First-principles data

- ErBO3 in C2/c: HSE06 hybrid DFT formation energy from the elements -3.29 eV per atom
- CaCo2As2 in I4/mmm: r2SCAN meta-GGA formation energy from the elements -0.60 eV per atom
- zinc-blende BeSe in F-43m: r2SCAN meta-GGA formation energy from the elements -0.94 eV per atom
- SrV2O5 in Pmmn: r²SCAN+U formation energy from the elements -2.81 eV per atom
- CdInAlTe4 in I-4: r2SCAN meta-GGA formation energy from the elements -0.55 eV per atom
- MnTiO3 in R3c: r²SCAN+U formation energy from the elements -2.80 eV per atom; vs experimental value: MnTiO3 (R-3): formation enthalpy = -1355.6 kJ/mol (298 K)
- KY2CuS4 in Cmcm: r2SCAN meta-GGA formation energy from the elements -1.93 eV per atom
- orthorhombic SiAs2 in Pbam: r²SCAN+rVV10 formation energy from the elements -0.10 eV per atom; vs experimental value: formation enthalpy = -11.1 kJ/mol (298 K, direct synthesis drop calorimetry)
- AgTiF6 in P-1: r²SCAN+U+rVV10 formation energy from the elements -2.73 eV per atom
- SnSb2Te3 in P-3m1: r²SCAN+rVV10 formation energy from the elements -0.15 eV per atom
- Ir4Si5 in P2_1/m: r2SCAN meta-GGA formation energy from the elements -0.72 eV per atom
- Tl2HfS3 in P21/m: r2SCAN meta-GGA formation energy from the elements -1.18 eV per atom
- Fe3Sn2 in R-3m: GGA-PBEsol formation energy from the elements -0.01 eV per atom
- Y2RhGa3 in Cm: r2SCAN meta-GGA formation energy from the elements -0.83 eV per atom
- TlTaS3 in Pnma: r²SCAN+rVV10 formation energy from the elements -0.96 eV per atom
- RuNbO4 in I41md: r2SCAN meta-GGA formation energy from the elements -2.12 eV per atom